PET-MAD-S 1.6 (machine-learned potential) run on YSc4N5 (No. 87), biaxially strained by +1% in the (110) plane finished: volume = 12.2 Å³/atom
PBE+D3(BJ) run on ordered SnS0.25Se1.75 (No. 156) finished: volume = 23.9 Å³/atom
DFT-PBEsol run on HfMo3N4 (No. 12), [100] axis strained uniaxially by +1.2% finished: volume = 10.3 Å³/atom
PET-OMat-S (machine-learned potential) run on Ti6CN5 (No. 12) finished: volume = 9.7 Å³/atom
DFT-PBE run on indium niobate (No. 44) finished: volume = 20.9 Å³/atom; vs observed: InNbO4 (P2/c): volume 11.96 Å³/atom (diffraction)
CHGNet 0.3.0 (machine-learned potential) run on MgZn2O3 (No. 186) finished: volume = 12.3 Å³/atom
r2SCAN+D3(BJ) run on LaYAl2O6 (No. 121), biaxially strained by +2% in the (100) plane finished: volume = 10.7 Å³/atom
DFT-PBE run on Tb4CrGa6Sn6 (No. 229) finished: volume = 22.2 Å³/atom